r²SCAN gives substitutional Li on the Ga site in tetragonal MnRh2Ga (P4/mmm, tetragonal) (1 in every 8 substituted) an a-axis length of 4.240 Å, a lattice parameter c of 3.029 Å, a mean dopant–neighbour distance over the 8 closest atoms of 2.637 Å and a ΔV_atom/V_atom of -0.544 %.
r²SCAN predicts that Bi substituting for Te (next to 2 Cd and 2 Mg) in Mg3CdTe4 (P-4m2) (1 in 16) has an a-axis length of 4.563 Å, a lattice parameter c of 13.18 Å, a mean dopant–neighbour distance over the 4 closest atoms of 2.873 Å and a ΔV_atom/V_atom of 0.466 %.
HSE06 gives tetragonal Li2MgGeTe4 (I-4, tetragonal) an a-axis length of 6.441 Å and a lattice parameter c of 12.08 Å.
r2SCAN+D3(BJ) gives Ir substituting for Nb (site 2 of 2) in NbSe2 (P63/mmc) (1 in 12) an a-axis length of 3.453 Å, a lattice parameter c of 25.10 Å, a mean dopant–neighbour distance over the 6 closest atoms of 2.545 Å and a ΔV_atom/V_atom of -0.556 %.
r²SCAN gives substitutional As on the Se site in tetragonal Hg2SSe (I-42d, tetragonal) (1 in every 10 substituted) an a-axis length of 6.050 Å, a lattice parameter c of 12.09 Å, a mean dopant–neighbour distance over the 4 closest atoms of 2.549 Å and a ΔV_atom/V_atom of -0.300 %.
r²SCAN predicts that trigonal LiRhSe2 (P-3m1, trigonal) has an a-axis length of 3.755 Å, a lattice parameter c of 5.889 Å, a crystallographic density D_x of 6.185 g/cm3, a mean distance to the closest neighbouring atom of 2.571 Å and a shortest interatomic contact of 2.516 Å.
r²SCAN predicts that rhombohedral Yb3Pd4 (R-3, rhombohedral) has an a-axis length of 13.02 Å and a lattice parameter c of 5.720 Å.
PBEsol predicts that substitutional Cl on the Te site (site 3 of 6) in monoclinic BiSb3Te6 (C2, monoclinic) (1 in every 18 substituted) has an a-axis length of 6.919 Å, a lattice parameter b of 23.77 Å, a lattice parameter c of 4.127 Å, a mean dopant–neighbour distance over the 6 closest atoms of 3.195 Å and a ΔV_atom/V_atom of -2.170 %.
r²SCAN predicts that Zr substituting for Nb (site 3 of 5) in Nb14VSn (P4/mmm) (1 in 28) has an a-axis length of 6.623 Å, a lattice parameter c of 6.608 Å, a mean dopant–neighbour distance over the 8 closest atoms of 2.943 Å and a ΔV_atom/V_atom of 0.730 %.
r2SCAN+D3(BJ) predicts that monoclinic WMo2S6 (Cm, monoclinic) has an a-axis length of 5.494 Å, a lattice parameter b of 9.516 Å, a lattice parameter c of 6.425 Å, a crystallographic density D_x of 5.860 g/cm3, a mean distance to the closest neighbouring atom of 2.399 Å and a β (conventional cell) of 106.6 degrees.
r²SCAN gives substitutional Na on the Zr site (17-fold site) in hexagonal Zr5CSb3 (P6_3/mcm, hexagonal) (1 in every 20 substituted) an a-axis length of 8.440 Å, a lattice parameter c of 5.891 Å, a mean dopant–neighbour distance over the 2 closest atoms of 2.623 Å and a ΔV_atom/V_atom of 0.811 %.
r²SCAN gives substitutional Sr on the Ti site in B2 TiRu (Pm-3m, cubic) (1 in every 16 substituted) an a-axis length of 3.094 Å, a mean dopant–neighbour distance over the 8 closest atoms of 2.806 Å and a ΔV_atom/V_atom of 2.686 %.
HSE06 gives substitutional Se on the S site (3-fold site) in monoclinic AgAuS2 (P2_1/c, monoclinic) (12.5% Se-doped) an a-axis length of 6.316 Å, a lattice parameter b of 8.981 Å, a lattice parameter c of 6.498 Å, a mean dopant–neighbour distance over the 3 closest atoms of 2.505 Å and a ΔV_atom/V_atom of 1.367 %.
r²SCAN predicts that Zr substituting for W in HfNb3WC5 (R3m) (1 in 4) has an a-axis length of 3.186 Å, a lattice parameter c of 38.96 Å, a mean dopant–neighbour distance over the 6 closest atoms of 2.266 Å and a ΔV_atom/V_atom of 1.190 %.
r²SCAN predicts that Fe substituting for Cu in PtAgCuAl3 (Pmm2) (1 in 4) has an a-axis length of 4.135 Å, a lattice parameter b of 4.159 Å, a lattice parameter c of 5.982 Å, a mean dopant–neighbour distance over the 8 closest atoms of 2.534 Å and a ΔV_atom/V_atom of 0.310 %.
r²SCAN gives tetragonal Ni2ZrGe2 (I4/mmm, tetragonal) an a-axis length of 3.836 Å and a lattice parameter c of 9.953 Å.
r2SCAN+rVV10 predicts that substitutional N on the O site (site 1 of 6) in monoclinic WMoO6 (Pm, monoclinic) (1 in every 24 substituted) has an a-axis length of 3.865 Å, a lattice parameter b of 3.725 Å, a lattice parameter c of 7.068 Å, a mean dopant–neighbour distance over the 2 closest atoms of 1.979 Å and a ΔV_atom/V_atom of 0.772 %.
r²SCAN predicts that tetragonal Sc5InAl2 (I4/mcm, tetragonal) has an a-axis length of 7.611 Å and a lattice parameter c of 12.24 Å.
PBEsol predicts that substitutional As on the Si site in tetragonal GdIr2Si2 (I4/mmm, tetragonal) (1 in every 10 substituted) (remark: not the ground state) has an a-axis length of 4.048 Å, a lattice parameter c of 9.998 Å, a mean dopant–neighbour distance over the 5 closest atoms of 2.469 Å and a ΔV_atom/V_atom of 0.526 %.
r²SCAN predicts that Sb substituting for Te in Pd7SnP2Te2 (I4/mmm) (1 in 4) has an a-axis length of 3.932 Å, a lattice parameter c of 28.81 Å, a mean dopant–neighbour distance over the 5 closest atoms of 2.776 Å and a ΔV_atom/V_atom of 0.068 %.
r²SCAN gives trigonal Mg2In7 (P-31m, trigonal) an a-axis length of 6.011 Å, a lattice parameter c of 7.201 Å, a crystallographic density D_x of 6.281 g/cm3, a mean distance to the closest neighbouring atom of 3.108 Å and a shortest interatomic contact of 3.106 Å.
r2SCAN+rVV10 predicts that trigonal TiSn2Pt2Se10 (P3m1, trigonal) has an a-axis length of 3.738 Å and a lattice parameter c of 28.98 Å.
PBEsol gives tetragonal Co4Pt3Pd (P4/mmm, tetragonal) an a-axis length of 2.653 Å and a lattice parameter c of 14.65 Å.
PBEsol predicts that substitutional Ni on the Co site (next to 8 Co and 4 Pd) in tetragonal Co5Pd3 (I4/mmm, tetragonal) (20% Ni-doped) has an a-axis length of 5.148 Å, a lattice parameter c of 7.350 Å, a mean dopant–neighbour distance over the 12 closest atoms of 2.582 Å and a ΔV_atom/V_atom of -0.035 %.
PBEsol gives double perovskite MgNd2TiO6 an a-axis length of 5.408 Å, a lattice parameter b of 5.592 Å, a lattice parameter c of 9.410 Å, a crystallographic density D_x of 6.510 g/cm3, a mean distance to the closest neighbouring atom of 2.036 Å and a β (conventional cell) of 125.1 degrees. Measurements on it find a = 5.46 Å (295 K, joint Rietveld fit of neutron and X-ray powder diffraction, on the paper's own axes).
PBEsol gives a (110) film of Sc2Au3Ag (around 12 Å in thickness) an a-axis length of 4.964 Å, a lattice parameter b of 8.703 Å, a mean distance to the closest neighbouring atom of 2.817 Å and a distance between the outermost atomic planes of 9.996 Å.
r²SCAN gives substitutional Ag on the Rh site (next to 3 Ir and 9 Rh) in rhombohedral IrRh4 (R-3m, rhombohedral) (1 in every 28 substituted) an a-axis length of 2.699 Å, a lattice parameter c of 33.06 Å, a mean dopant–neighbour distance over the 12 closest atoms of 2.739 Å and a ΔV_atom/V_atom of 0.629 %.
r²SCAN predicts that substitutional Cu on the Ru site in tetragonal CaRu2BGe2 (P4/mmm, tetragonal) (1 in every 8 substituted) has an a-axis length of 4.145 Å, a lattice parameter c of 5.508 Å, a mean dopant–neighbour distance over the 2 closest atoms of 2.046 Å and a ΔV_atom/V_atom of -0.107 %.
r²SCAN gives tetragonal MgV2Ir3 (P4/mmm, tetragonal) an a-axis length of 2.835 Å, a lattice parameter c of 10.57 Å, a crystallographic density D_x of 13.74 g/cm3, a mean distance to the closest neighbouring atom of 2.612 Å and a shortest interatomic contact of 2.553 Å.
r²SCAN gives monoclinic Hf10VSnSb4 (C2, monoclinic) an a-axis length of 12.35 Å, a lattice parameter b of 11.01 Å and a lattice parameter c of 5.602 Å.
r²SCAN predicts that cubic Ca2AuGa (Fm-3m, cubic) has an a-axis length of 7.251 Å.
r²SCAN predicts that TaPt12In3 (P4/mmm) has an a-axis length of 4.005 Å and a lattice parameter c of 16.00 Å.